{"formula": "GeNa2O4Zn", "sg": "No. 10", "case": "temperature: 300, grain: 20", "xc": "Boltzmann equation in r2SCAN", "average lattice thermal conductivity at 300 K from the Boltzmann transport equation with r2SCAN [W m-1 K-1]": 6.54, "smallest eigenvalue of the κ_L tensor at 300 K (r2SCAN-BTE) [W m-1 K-1]": 4.79, "r2SCAN Boltzmann-transport lattice thermal conductivity anisotropy (highest/lowest direction) at 300 K": 1.72, "mean relative phonon linewidth at 300 K (BTE, r2SCAN) [%]": 3.06, "off-diagonal share of the lattice thermal conductivity at 300 K from r2SCAN Boltzmann transport [%]": 6.55, "isotropically averaged lattice contribution to the thermal conductivity for a crystallite size of 20 nm at 300 K (DFT, r2SCAN) [W m-1 K-1]": 3.58}
{"formula": "zinc blende BeSe", "sg": "No. 216", "xc": "r2SCAN", "mass per unit volume [g cm⁻³]": 4.23, "formation energy with respect to competing phases [meV/atom]": -939, "cohesion energy [eV/atom]": 4.11, "observed": "density = 4.315 g/cm³ (sphalerite), cohesive energy = 725 kJ/mol (heats of formation)"}
{"formula": "BeO", "sg": "P42/mnm", "xc": "HSE06", "calculated band gap [eV]": 9.14, "observed": "BeO (wurtzite, P63mc): band gap = 10.6 eV"}
{"formula": "C3In2N6(01-12)", "sg": "No. 167", "xc": "r2SCAN", "surface energy [J m-2]": 0.49}
{"formula": "AlBiCdTe", "sg": "No. 160", "xc": "r2SCAN", "lattice thermal conductivity along the a axis at 300 K from the Boltzmann transport equation with r2SCAN [W m-1 K-1]": 7.02, "BTE-calculated b-direction phonon thermal conductivity κ_ph at 300 K in r2SCAN [W m-1 K-1]": 7.02, "c-axis lattice thermal conductivity at 300 K from the Boltzmann transport equation with r2SCAN [W m-1 K-1]": 6.10, "κ-weighted median phonon MFP (r2SCAN, BTE, 300 K) [nm]": 100.9, "directionally averaged lattice thermal conductivity κ_l at 300 K for a monoisotopic composition (Peierls–Boltzmann equation, r2SCAN) [W m-1 K-1]": 6.80, "τ_4ph⁻¹/τ_tot⁻¹ for heat-carrying modes (r2SCAN-BTE, T = 300 K) [%]": 24.0}
{"formula": "Ge3Mg2O8", "sg": "No. 12", "xc": "r2SCAN", "mass per unit volume [g cm⁻³]": 4.87, "formation energy with respect to competing phases [meV/atom]": 32, "cohesion energy [eV/atom]": 5.07}
{"formula": "BeCoZr", "sg": "No. 62", "xc": "r2SCAN", "B_0 [GPa]": 124}
{"formula": "O6SrTeV", "sg": "No. 149", "xc": "Boltzmann equation in the hybrid HSE06", "remark": "without scattering by spins", "κ_L,max/κ_L,min at 300 K (HSE06, BTE)": 1.55, "κ_L along the lowest-κ direction at 300 K (HSE06, BTE) [W m-1 K-1]": 2.53, "average lattice thermal conductivity at 300 K (HSE06) [W m-1 K-1]": 3.45}
{"formula": "Ge2InSm2", "sg": "No. 127", "xc": "r2SCAN+rVV10", "second-largest principal plasma energy ħω_p as a fraction of the largest": 0.81, "solar absorptance α_s (flat surface) [%]": 45, "visible light transmittance of a film 10 nm thick [%]": 19, "plasmonic figure of merit −ε′/ε″ at 633 nm": 0.00, "reflectance at 633 nm [%]": 56, "reflectance difference between polarizations at 633 nm [points]": 3}
{"formula": "NiTe2V(010)", "sg": "No. 53", "xc": "r2SCAN+rVV10", "E_vac − E_F [eV]": 4.68}
{"formula": "Cd5OSe4", "sg": "I-4m2", "xc": "r2SCAN", "B_0 [GPa]": 59}
{"formula": "Zn2WO4", "sg": "C2/c", "xc": "strained cells' levels (r2SCAN, without spin-orbit coupling)", "electron deformation potential [eV]": 1.2}